First-principles data

Crystal, Space group, System, experiment, Method, Remark, Result
Ta4Au, Fmmm, -, -, EAM (force field), doubtful: it relaxed to a cell whose proportions differ from the given one's by over 8%, volume 18.2 Å³ per atom
Cd2HfZrN4, P2/m, on the lattice of Mg2HfZrN4, -, PET-MAD-S 1.6 (machine-learned potential), -, bulk modulus 300 GPa
W3MoO12, Pmm2, -, -, r2SCAN, -, calculated band gap 0.67 eV
Ta2Ir5RuSi4, I4/mmm, -, -, HSE06, -, volume 13.6 Å³ per atom
CsNaI2O6, Pm, -, -, PBEsol, -, hole mass (harmonic mean over directions) 0.770 m_e; median energy of the optical transitions 6.605 eV
KRb2Ag3O6, P2/m, -, -, HSE06, -, lattice constant a 4.865 Å; lattice constant b 5.999 Å; lattice constant c 7.108 Å; density 5.069 g/cm³; mean distance to the nearest neighbour 2.229 Å
C14H18Br2N2Pd, P-1, at 4 GPa, -, r2SCAN+D3(BJ), doubtful, mean electron mass 3.45 electron masses
Hf3PdCoAuAl3, P-6, -, -, LAK, -, calculated band gap 0.00 eV
dhcp Co, -, no spin, -, r2SCAN, -, density of states within about 0.4 eV of the Fermi level 2.130 states/eV per atom
K2Zn3Cd5P2As4, Fmm2, -, -, HSE06, -, calculated smallest direct gap 0.896 eV
USb2, P4/nmm, +0.5% uniaxial strain along [110], -, r2SCAN, -, net moment 0.00 μB per atom
Ti4IrRh3As4, P-43m, -, -, LDA, -, volume 16.3 Å³ per atom
SO2, Aea2, -, -, PBE0-1/3, -, calculated band gap 5.70 eV
BaPtPb, P213, -, -, r2SCAN, -, volume 32.1 Å³ per atom
UAsSe, P4/nmm, -, "saturation moment per atom = 0.43 μB (4.2 K, spontaneous moment from easy-axis magnetisation)", LDA, -, net moment 0.71 μB per atom
Nb3Ru4Cu, I4/mmm, -, -, LDA, -, calculated band gap 0.00 eV